First-principles data

| Formula | Space group | System | measured | Method | Remark | Result |
|---|---|---|---|---|---|---|
| tetragonal CdRb₂F₄ | I4/mmm, no. 139 | - | - | HSE06 | - | calculated direct gap Eg,dir 6.961 eV |
| rhombohedral InBi₃S₆ | R3m, no. 160 | - | - | HSE06+D3(BJ) | - | calculated direct gap Eg,dir 1.271 eV; reciprocal of the direction-averaged inverse hole effective mass 0.524 m_0; Hill shear modulus 20.71 GPa; aggregate Young's modulus Y (VRH) 53.74 GPa; elastic constant C11 93.92 GPa; elastic constant C12 49.72 GPa |
| hexagonal YRbO₂ | P6₃/mmc, no. 194 | in the unit cell of CsYO₂ | - | LAK | - | calculated direct gap Eg,dir 3.809 eV |
| Mg3CdZn4S8 | P3m1 | - | - | HSE06 | - | calculated direct gap Eg,dir 2.914 eV |
| InB4P4Sb | I-4 | - | - | DD-r²SCANH | - | calculated direct gap Eg,dir 2.157 eV |
| monoclinic Mo₄S₇Se | Cm, no. 8 | - | - | GFN1-xTB (tight binding) | doubtful: it relaxed to a cell whose proportions differ from the given one's by over 8% | calculated direct gap Eg,dir 1.109 eV |
| orthorhombic AlGa₂ScN₄ | Amm2, no. 38 | under uniaxial strain of -0.75% in the [100] direction | - | HSE06 | - | calculated direct gap Eg,dir 3.868 eV |
| monoclinic Cd₃PBrI₂ | Pm, no. 6 | - | - | HSE06 | - | calculated direct gap Eg,dir 2.142 eV |
| wurtzite ZnO | P63mc | +2.4% biaxial strain in the (10-10) plane, other dimensions held | unstrained ZnO (wurtzite, P63mc): band gap = 3.44 eV (low temperature) | r2SCAN | - | calculated direct gap Eg,dir 1.123 eV |
| trigonal TiSn₂S₃Se₃ | P3m1, no. 156 | at p = 0.5 GPa | - | HSE06 | - | calculated direct gap Eg,dir 1.071 eV |
| orthorhombic Al₄CO₄ | Cmc2₁, no. 36 | +1% biaxial strain parallel to (001), zero out-of-plane strain | - | HISS | - | calculated direct gap Eg,dir 5.866 eV |
| Ca2SnO4 | Pbam | - | band gap = 5.05 eV | optB88-vdW | - | calculated direct gap Eg,dir 2.987 eV |
| tetragonal Zn₂CdMgS₄ | P4̄2m, no. 111 | +2% biaxial strain parallel to (001), zero out-of-plane strain | - | DD-r²SCANH | - | calculated direct gap Eg,dir 3.623 eV |
| trigonal MgSr₂BaSi₂O₈ | P3̄m1, no. 164 | in the unit cell of BaCa₂MgSi₂O₈ | - | HSE06 | - | calculated direct gap Eg,dir 7.167 eV |
| 15R-SiC | - | under uniaxial strain of +1.6% in the [112̄0] direction | unstrained SiC (3C, F-43m): smallest direct gap = 6.0 eV (298 K) | PBEsol | - | calculated direct gap Eg,dir 3.115 eV |
| orthorhombic V₂Mg₃O₈ | Cmce, no. 64 | under biaxial strain of +0.5% in the (100) plane | unstrained V2Mg3O8 (Cmce): optical gap = 3.85 eV (fundamental absorption boundary, optical absorption) | DSH | - | calculated direct gap Eg,dir 6.817 eV |
| trigonal Pd₂ZrO₆ | P3̄1m, no. 162 | uniaxial [11̄00] strain of +1%, laterally clamped | - | HLE17 | - | calculated direct gap Eg,dir 1.197 eV |
| orthorhombic AlIn₃P₂As₂ | Amm2, no. 38 | under uniaxial strain of +0.5% in the [001] direction | - | WC | - | calculated direct gap Eg,dir 0.420 eV |
| RbHgInF6 | P312 | - | - | HSE06 | - | calculated direct gap Eg,dir 5.021 eV |
| triclinic GaAlIn₂Te₄ | P1, no. 1 | - | - | r2SCAN | - | calculated direct gap Eg,dir 1.022 eV |
| CdI2-type SiS2 | P-3m1 | +1% uniaxial strain along [11-20], other dimensions held | - | HSE06+D3(BJ) | - | calculated direct gap Eg,dir 2.845 eV |
| tetragonal Sn₂ZnCdAs₄ | I4̄, no. 82 | at p = 3 GPa | - | PBE0-1/3 | - | calculated direct gap Eg,dir 1.836 eV |
| monoclinic PbSn₂GeSe₂Te₂ | Pm, no. 6 | - | - | HISS | - | calculated direct gap Eg,dir 0.784 eV |
| ZnGa2STe2Se | P1 | +1.6% biaxial strain in the (100) plane, other dimensions held | - | PBEsol | - | calculated direct gap Eg,dir 0.924 eV |
| perovskite TaKO₃ | - | under uniaxial strain of +2.4% in the [001] direction | unstrained TaKO3 (Pm-3m): smallest direct gap = 4.35 eV (single crystal, spectroscopic ellipsometry) | GW (G0W0 from PBE) | - | calculated direct gap Eg,dir 4.016 eV |
| trigonal AlGaTeS | P3m1, no. 156 | under biaxial strain of -0.8% in the (0001) plane | - | DD-r²SCANH | - | calculated direct gap Eg,dir 1.956 eV |
| stannite SnZnCu₂S₄ | - | - | - | HISS | - | calculated direct gap Eg,dir 1.652 eV |
| trigonal Ba₃SeTe₂ | P3̄m1, no. 164 | - | - | HSE06 | - | calculated direct gap Eg,dir 2.768 eV |
| Ge5Si | P-3m1 | - | - | r²SCANh | - | calculated direct gap Eg,dir 0.660 eV |
| TaS2H | R3m | - | - | LDA | - | calculated direct gap Eg,dir 1.951 eV |
| monoclinic InTe | C2/m, no. 12 | - | InTe (I4/mcm): band gap = 0.22 eV (polycrystal, optical absorption) | DD-r²SCANH+SOC | - | calculated direct gap Eg,dir 1.467 eV |
| Cd2SrAs2 | P-3m1 | - | - | HSE12 | - | calculated direct gap Eg,dir 1.140 eV |